| formula | space group | case | experiment | functional | remark | result |
|---|---|---|---|---|---|---|
| intermetallic Zn3Bi2 | Pn-3m | - | - | DFT-r2SCAN | - | density 7.476 g/cm³; mean distance to the nearest neighbour 2.808 Å; lattice constant a 6.486 Å; mean distance from the Bi site to its 6 nearest neighbours 2.808 Å |
| BaSrHf2O6 | P4/mmm | -3% biaxial strain in the (110) plane | - | DFT-PBEsol | - | lattice constant a 4.107 Å; lattice constant c 8.002 Å; density 8.350 g/cm³; mean distance to the nearest neighbour 2.183 Å; shortest distance from Ba to its first shell of neighbours 2.829 Å; longest distance from Ba to its first shell of neighbours 2.978 Å |
| intermetallic VW3 | Cmmm | biaxially strained by +2.4% in the (010) plane | - | PET-OMAD-S (machine-learned potential) | - | volume 15 Å³/atom |
| intermetallic AgIn | R-3m | +3% biaxial strain parallel to (0001), zero out-of-plane strain | - | DFT-PBEsol | - | calculated band gap 0.0 eV |
| MoSe2 | - | sheet | - | DFT-HSE06 | - | calculated smallest direct gap 2.157 eV |
| TaNbV2O10 (tantalum niobium vanadium oxide) | Pm | - | - | DFT-HSE06 | - | calculated band gap 3.1 eV |
| Co3NiSi8 (cobalt nickel silicide) | Pm-3m | +1% uniaxial strain parallel to [110] | - | GFN1-xTB (tight binding) | - | volume 14 Å³/atom |
| SnSiC2 | P63mc | biaxially strained by -2.4% in the (0001) plane | - | DFT-PBEsol | - | volume 13 Å³/atom |
| TaNbAs2 (tantalum niobium arsenide) | Imm2 | +1% biaxial strain parallel to (001), zero out-of-plane strain | - | DFT-r2SCAN | without LO-TO splitting | top optical phonon 257 cm-1 |
| CdCo3O4 | Pm | - | - | DFT-PBEsol | not the ground state | density 6.131 g/cm³; mean distance to the nearest neighbour 1.949 Å; lattice constant a 5.352 Å; lattice constant b 3.198 Å; lattice constant c 5.591 Å; β of the conventional cell 90.74 ° |
| CdSnO2 | P4mm | - | - | rev-vdW-DF2 | - | lattice constant a 3.973 Å; lattice constant c 4.411 Å; density 6.277 g/cm³; mean distance to the nearest neighbour 2.223 Å |
| AlGaO3 (aluminum gallium oxide) | R3c | biaxially strained by +1.2% in the (0001) plane | - | DFT (LDA) | - | hole mass (harmonic mean over directions) 1.616 m_e; energy relative to the unstrained cell 4.025 meV/atom; mean in-plane stress, positive in tension 6.313 GPa |
| Ba2RuSnO6 (barium ruthenium tin oxide) | Fm-3m | - | - | DFT-PBEsol | - | volume 13 Å³/atom |
| SrZrO2Se | P4/mmm | - | - | DFT-PBE | - | shear modulus (Hill average) 59.38 GPa; Young's modulus (Hill average) 148.8 GPa; elastic constant C11 263.3 GPa; elastic constant C12 89.57 GPa; elastic constant C13 27.43 GPa |
| Zr2N2O | P1 | -4.5% uniaxial strain parallel to [001] | - | DFT-PBE | - | lattice constant a 5.537 Å; lattice constant b 5.576 Å; lattice constant c 9.799 Å; density 5.923 g/cm³; mean distance to the nearest neighbour 2.090 Å; shortest distance from Zr to its first shell of neighbours 2.053 Å |
| intermetallic BaAl4 | I4/mmm | +0.75% uniaxial strain parallel to [001] | - | revPBE+SOC | - | density of states within about 0.2 eV of the Fermi level 0.276 states/eV per atom |
| intermetallic IrCu2 | I4/mmm | - | - | PET-OMat-S (machine-learned potential) | - | lowest optical phonon at the zone centre (negative if imaginary) 129.4 cm⁻¹ |
| GaSc5N6 (gallium scandium nitride) | Amm2 | biaxially strained by -1.5% in the (001) plane | - | DFT-PBEsol | - | hole mass (harmonic mean over directions) 0.372 m_e; energy relative to the unstrained cell 4.736 meV/atom; mean in-plane stress, positive in tension -3.899 GPa |
| AlB4N3As2 | Cm | - | - | rev-vdW-DF2 | - | volume 13 Å³/atom |
| 15R-SiC | R3m | biaxially strained by -1.2% in the (0001) plane | - | PET-OMAD-S+D3(BJ) (machine-learned potential) | - | energy relative to the unstrained cell 5.505 meV/atom; mean in-plane stress, positive in tension -7.363 GPa |
| BN | Fmm2 | -1% uniaxial strain parallel to [010] | BN (hexagonal (h-BN), P63/mmc): smallest direct gap = 6.4 eV (film, 300 K, photocurrent spectroscopy) | PBE0 | - | calculated smallest direct gap 6.663 eV |
| Ag2PbAsI | P3m1 | -1.5% biaxial strain in the (0001) plane | - | MACE-MPA-0 (machine-learned potential) | - | energy relative to the unstrained cell 2.053 meV/atom; mean in-plane stress, positive in tension -0.759 GPa |
| L10 NiPt | P4/mmm | - | - | BLYP | - | volume 14 Å³/atom |
| ScGeBi3Se7 | P3m1 | sheared by +3.6% between the [0001] and [11-20] axes | - | HSEsol | - | calculated band gap 1.0 eV |
| cubic perovskite KMgF3 | - | - | highest zone-centre phonon = 498 cm⁻¹ (cubic perovskite, highest of three infrared-active f1u modes, infrared absorption) | DFT-PBEsol | without LO-TO splitting | top optical phonon 469 cm-1 |
| intermetallic MnCuGa2 | P4/mmm | - | - | PET-OMat-S (machine-learned potential) | - | shear modulus (Hill average) 46.34 GPa; Young's modulus (Hill average) 122.1 GPa; elastic constant C11 188.6 GPa; elastic constant C12 53.18 GPa; elastic constant C13 93.48 GPa; elastic constant C33 144.4 GPa |
| CsPbBr3 | Amm2 | - | - | DFT (LDA) | - | calculated band gap 1.5 eV |
| intermetallic MnCoNi6 | P4/mmm | +1.6% biaxial strain parallel to (001), zero out-of-plane strain | - | AM05 | - | calculated band gap 0.0 eV |
| HfSnS4 (hafnium tin sulfide) | - | two-dimensional (2D) nanosheet, same cell size and shape as TiSnS4 | - | DFT-PBEsol | - | electron affinity 6.3 eV |
| dhcp Al | - | sheared by +1.5% between the [1-100] and [11-20] axes | - | DFT-r2SCAN | - | density of states within about 0.2 eV of the Fermi level 0.364 states/eV per atom; mean Fermi velocity 13.55 10⁵ m/s; energy relative to the unstrained cell 0.732 meV/atom; shear stress 0.755 GPa |
| intermetallic ThDy | Pm-3m | - | - | DFT-PBEsol | not the ground state | energy of formation 0.1 eV/atom |
| BiAsSb6Se12 | Pm | biaxially strained by +0.5% in the (001) plane | - | PBE+D3(BJ) | - | energy relative to the unstrained cell 0.352 meV/atom; mean in-plane stress, positive in tension 0.443 GPa |